- Ga<sub>2</sub>N<sub>3</sub>P<sub>3</sub>Sc<sub>4</sub> (space group No. 156): GAM formation energy from the elements -0.5 eV atom⁻¹
- Hf4CN (space group I-4m2): GGA-PBEsol formation energy from the elements -1.0 eV atom⁻¹
- Bi<sub>2</sub>Ca<sub>4</sub>O<sub>2</sub>Pb (space group No. 25): LAK formation energy from the elements -1.6 eV atom⁻¹
- cadmium selenide (space group No. 194), starting from the C2/m structure: SCAN+rVV10 formation energy from the elements -0.6 eV atom⁻¹; vs experimental value: CdSe (P63mc): formation enthalpy = -140 kJ/mol (298 K, thermochemical tables)
- niobium oxydichloride (space group No. 12): LDA (remark: doubtful: it includes the strain energy of another functional's geometry) formation energy from the elements -2.2 eV atom⁻¹; vs experimental value: NbOCl2 (C2): formation enthalpy = -185.1 kcal/mol (298 K)
- CuAl3As2S2 (space group P-4m2): r²SCAN formation energy from the elements -0.8 eV atom⁻¹
- P<sub>3</sub>Sc<sub>7</sub> (space group No. 186): r2SCAN+SOC (remark: doubtful: it includes the strain energy of another functional's geometry) formation energy from the elements -1.1 eV atom⁻¹
- FrRb<sub>2</sub>TaTe<sub>4</sub> (space group No. 112), ordered P222 structure with 33% unlike-atom pairs: optPBE-vdW (remark: doubtful: it includes the strain energy of another functional's geometry) formation energy from the elements -0.8 eV atom⁻¹
- Sc5In4Ge (space group P4/mmm): r²SCAN formation energy from the elements -0.6 eV atom⁻¹
- IF3 (space group P-1): r²SCAN (remark: doubtful: it includes the strain energy of another functional's geometry) formation energy from the elements -1.5 eV atom⁻¹
- Sc4IrCu2Zn (space group R-3m): BEEF-vdW formation energy from the elements -0.5 eV atom⁻¹
- xenon difluoride (space group No. 139): PET-MAD-S 1.6 (machine-learned potential) (remark: doubtful: it includes the strain energy of another functional's geometry) formation energy from the elements -0.6 eV atom⁻¹; vs experimental value: formation enthalpy = -162.8 kJ/mol (solid, 298.15 K)
- LiUFe4P4 (space group Cmmm): optB88-vdW (remark: doubtful: it includes the strain energy of another functional's geometry) formation energy from the elements -0.7 eV atom⁻¹
- PbSe<sub>4</sub>Zn<sub>3</sub> (space group No. 160): r²SCAN formation energy from the elements -0.7 eV atom⁻¹
- MoTaSe4 (space group C2/m): r2SCAN+rVV10 formation energy from the elements -0.7 eV atom⁻¹
- AlBa<sub>2</sub>Ir (space group No. 160): WC (remark: doubtful: it includes the strain energy of another functional's geometry) formation energy from the elements -0.4 eV atom⁻¹